First-principles data

| crystal | symmetry | system | theory | remark | result | expt. |
|---|---|---|---|---|---|---|
| ordered PtSe0.5Te0.5 | - | atomically thin sheet, in the unit cell of Pt2STe | PBEsol | - | mean density of states in a window of roughly ±0.2 eV centred on EF 0.577 states/eV per atom | - |
| YGa2AlN4 | Pm | - | PBEsol | - | cell volume per atom 12.6 Å3/atom | - |
| NiSi | Pmmn | - | PBEsol | - | mean density of states in a window of roughly ±0.2 eV centred on EF 0.292 states/eV per atom; average vF 5.691 10⁵ m/s | - |
| ordered ZnSe0.75Te0.25 | Cm | +1% axial strain in the [010] direction | PBE | - | calculated minimum vertical band gap 0.815 eV | - |
| Au2Ge | P63/mmc | - | optB88-vdW | doubtful: it includes the strain energy of another functional's geometry | enthalpy of formation 0.17 eV atom⁻¹ | - |
| Sc3Al2BN6 | C2/m | - | MACE-MPA-0 (machine-learned potential) | - | cell volume per atom 10.8 Å3/atom | - |
| epsilon-Ti2N | P4_2/mnm | (001) biaxial strain, ε = +1% | PBE | - | mean density of states in a window of roughly ±0.2 eV centred on EF 0.502 states/eV per atom; energy relative to the unstrained structure 3.228 meV per atom; ⟨σ∥⟩ (tension positive) 4.225 GPa | - |
| monoclinic Nb6C5 | C2/m | +4.5% biaxial strain in the (010) plane | PBEsol | - | cell volume per atom 12.7 Å3/atom | unstrained Nb6C5 (C2/m): volume = 12.00 Å³/atom (diffraction) |
| TiCo | Pm-3m | - | PBEsol | not the ground state | mass per unit volume 7.001 g/cm3; avg. NN distance rNN 2.543 Å; lattice parameter a 2.937 Å; shortest interatomic distance involving Co 2.543 Å | a = 2.992 Å (X-ray diffraction) |
| SrIn2Ag | P4/mmm | - | PBEsol | - | lattice parameter a 3.530 Å; unit-cell edge length c 7.917 Å; mass per unit volume 7.157 g/cm3; avg. NN distance rNN 3.081 Å; shortest Sr nearest-neighbour distance 3.438 Å; longest Sr–neighbour distance in the first coordination sphere 3.958 Å | - |
| ordered Si0.5Ge0.5C7 | Imm2 | - | vdW-DF2 | - | calculated minimum vertical band gap 2.039 eV | - |
| MnFeCo6 | P4/mmm | +2.4% biaxial strain in the (100) plane | PBEsol | - | cell volume per atom 10.6 Å3/atom | - |
| CuGeO2 | P4/nmm | 7.5 GPa | PBE | - | mean density of states in a window of roughly ±0.2 eV centred on EF 0.360 states/eV per atom | - |
| ZnGeTi2O6 | R3 | -3% biaxial strain in (0001), no Poisson relaxation | r²SCAN | doubtful | energy relative to the unstrained structure 27.48 meV per atom | - |
| Sr3Ti2SnO9 | P4/mmm | - | SevenNet-l3i5 (machine-learned potential) | - | lowest ω_opt(Γ) (< 0 if imaginary) -178.7 1/cm | - |
| Hf2ZrSnO8 | C2/m | - | PBEsol | - | enthalpy of formation -3.06 eV atom⁻¹ | - |